Simulation summary

* Ga4N3As in P3m1: LDA volume per atom 13.5 Å³ per atom
* Rb₃As₅O₉ in P31m, No. 157: r2SCAN volume per atom 20.8 Å³ per atom
* GaHgSSe in R3m, No. 160: r2SCAN+D3(BJ) volume per atom 23.8 Å³ per atom
* TbAl4 in Imma: PBEsol volume per atom 18.4 Å³ per atom
* ReSnS₃Se in P3m1, No. 156: rVV10 volume per atom 22.1 Å³ per atom
* MoWS₂Se₂ in P3m1, No. 156, 0.5 GPa: PBE+D3(BJ) volume per atom 18.3 Å³ per atom
* InGa₃O₆ in Cm, No. 8: SevenNet-l3i5 (machine-learned potential) volume per atom 11.9 Å³ per atom
* PdCoFe₂ in R3m, No. 160: EAM (force field) volume per atom 12.5 Å³ per atom
* Al₃As₂Sb in I4̄m2, No. 119, -1.5% axial strain in the [001] direction: r2SCAN volume per atom 24.8 Å³ per atom
* δ-gallium selenide in P6₃mc, No. 186: PBE+D3(BJ) volume per atom 24.6 Å³ per atom; vs observed: volume 24.41 Å³/atom (diffraction)
* Fe4CoPd5 in P4/mmm: EAM (force field) volume per atom 13.3 Å³ per atom
* GaAgCo in P3m1, No. 156, FM spin arrangement: rSCAN volume per atom 14.6 Å³ per atom
* MgPb₃S₄ in R3̄m, No. 166: LDA volume per atom 23.4 Å³ per atom
* RuPbP₂ in R3m, No. 160, 4 GPa: PBEsol volume per atom 21.1 Å³ per atom
* Ag₄CdSb₂ in R3̄m, No. 166: PBE volume per atom 22.3 Å³ per atom
* Sr2ZrTiO6 in I4/m, +0.5% uniaxial strain along [001]: rigid-ion Morse (force field) volume per atom 13.1 Å³ per atom
* InScN₂ in R3̄m, No. 166, (0001)-plane biaxial strain: +0.75%: PET-OMat-S+D3(BJ) (machine-learned potential) volume per atom 12.1 Å³ per atom
* SnCuSi2O6 in C2/c: r2SCAN volume per atom 12.8 Å³ per atom
* ZnNi₂Ge in Fm3̄m, No. 225, 6 GPa: PBEsol volume per atom 11.4 Å³ per atom
* AuLiGa2 in Fm-3m: PBE volume per atom 16.5 Å³ per atom
* Sr3Co2O5Cl2 in I4/mmm: PBEsol volume per atom 14.5 Å³ per atom; vs observed: volume 15.06 Å³/atom (diffraction)
* lanthanum tantalate (LaTaO₄) in Pmn2₁, No. 31: r2SCAN volume per atom 24.3 Å³ per atom; vs observed: LaTaO4 (Cmc21): volume 13.63 Å³/atom (diffraction)
* Ti₅C₂N₃ in C2/m, No. 12, (001)-plane biaxial strain: +1.5%: r2SCAN volume per atom 10.0 Å³ per atom
* NbTaAg₂O₆ in R3, No. 146, (0001)-plane biaxial strain: +1%: PET-OMat-S+D3(BJ) (machine-learned potential) volume per atom 12.4 Å³ per atom